Calculated properties

Ag2CuFeO8P2 (P-4, No. 81), +3% strain applied along the [001] axis; PBEsol; maximum local spin moment 3.542 Bohr magnetons; E(ε) − E(0) 0.270 meV/atom; uniaxial normal stress (compression negative) 0.209 GPa
wurtzite-kesterite copper zinc silicon sulfide, -1.5% isotropic strain within the (001) plane; evGW0@PBEsol; theoretical E_gap 2.82 eV; vs experiment: unstrained Cu2ZnSiS4 (orthorhombic, wurtzite-derived, Pmn21): band gap 3.25 eV
AgLa2Tb (P4/mmm, No. 123); HSE03; theoretical E_gap 0.00 eV
C10H10Cl2N2Pd (C2/m, No. 12); r2SCAN+rVV10; E_form -0.15 eV atom⁻¹
C20H14F4O4 (P-1, No. 2); r2SCAN+D3(BJ); lowest zone-centre optic mode frequency (negative when imaginary) 34.88 cm⁻¹
ClHgI (P21/m, No. 11); r2SCAN+rVV10; theoretical E_gap 2.20 eV
AuCaNSr (Cmcm, No. 63); r²SCAN; volume per atom 21.7 A^3/atom
Na2BaSiSe4 (I-42m); PBEsol; second-order elastic constant C11 58.88 GPa; second-order elastic constant C12 17.81 GPa; second-order elastic constant C13 17.83 GPa; second-order elastic constant C33 46.17 GPa; second-order elastic constant C44 11.63 GPa
AuCuIn (P-6m2); LDA; DOS near EF (about ±0.4 eV) 0.269 states/eV per atom
Si4GeSn3 (P3m1), -0.8% biaxial strain in the (0001) plane; r²SCAN; volume per atom 25.3 A^3/atom
BC2Sc2 (I4/mmm, No. 139), +0.75% isotropic strain within the (001) plane; PBEsol; strain component in the direction normal to (001) -0.126 %
Ag4AlGa (Pmc21, No. 26); r²SCAN; DOS near EF (about ±0.4 eV) 0.223 states/eV per atom
red lead (Pbam, No. 55); PBEsol; volume per atom 16.6 A^3/atom; vs experiment: Pb3O4 (P42/mbc): volume 18.20 Å³/atom (293 K, diffraction)
Se8SiV4 (F-43m, No. 216); r²SCAN; net magnetic moment μ 0.60 μ_B/atom
Ta5V3N8 (Amm2); r²SCAN; volume per atom 9.9 A^3/atom
STeY (Cm, No. 8); r²SCAN (remark: doubtful); me* 0.58 m0
orthorhombic bismuth selenide (Pnma, No. 62), -1.5% isotropic strain within the (001) plane; MACE-MPA-0 (machine-learned potential); volume per atom 29.5 A^3/atom; vs experiment: unstrained Bi2Se3 (Pnma): volume 28.11 Å³/atom (diffraction)
TaPt2Ni (I4/mmm); EAM (force field) (remark: doubtful: it relaxed to a cell whose proportions differ from the given one's by over 8%); compression modulus 213 GPa
CaNO2Ta (P4/mmm, No. 123); PBEsol; E_form -2.38 eV atom⁻¹
C4H9N7 (P21/m, No. 11), at p = 2 GPa; r2SCAN+D3(BJ) (remark: doubtful); me* 2.96 m0
ZrRu2N (P4/nmm); PBEsol+SOC; theoretical E_gap 0.00 eV
Fe4Co4PtNi (Amm2); WC; net magnetic moment μ 1.72 μ_B/atom
potassium hypochromate (I-42m, No. 121); PBEsol; net magnetic moment μ 0.12 μ_B/atom
Mn3Pt2Fe3 (R-3m), at 4.5 GPa; MS0 (remark: not the ground state; doubtful: the cells may be in different spin or electronic states, so their differences needn't come from the stated change); DOS near EF (about ±0.2 eV) 0.515 states/eV per atom; spin polarization near EF 2.96 %; maximum local spin moment 3.524 Bohr magnetons
Co4Cu (I4/m, No. 87), lattice fixed to that of Ir4Cu; LDA; DOS near EF (about ±0.2 eV) 1.319 states/eV per atom; spin polarization near EF -73.58 %; maximum local spin moment 1.762 Bohr magnetons
Ag2Cu3PdSn6 (P3m1, No. 156); PET-OMat-S (machine-learned potential); compression modulus 66 GPa
Al3Ga5Se7Te (P3m1, No. 156); PET-OMat-S+D3(BJ) (machine-learned potential); lowest zone-centre optic mode frequency (negative when imaginary) 10.98 cm⁻¹
HfPd7 (Fm-3m, No. 225), at p = 6 GPa; PBEsol; theoretical E_gap 0.00 eV
titanium monoselenide (P63/mmc, No. 194); LDA (remark: doubtful); average electron speed at the Fermi level 2.518 10⁵ m/s
NiY2Zn3 (Pmm2, No. 25); r²SCAN; E_form -0.42 eV atom⁻¹
Cd3In (Pm-3m), +2.4% biaxial strain in the (001) plane; WC; DOS near EF (about ±0.2 eV) 0.378 states/eV per atom; average electron speed at the Fermi level 12.99 10⁵ m/s; ⟨σ∥⟩ (tension positive) 2.017 GPa
Zr5Se4 (I4/m); PBEsol; volume per atom 21.4 A^3/atom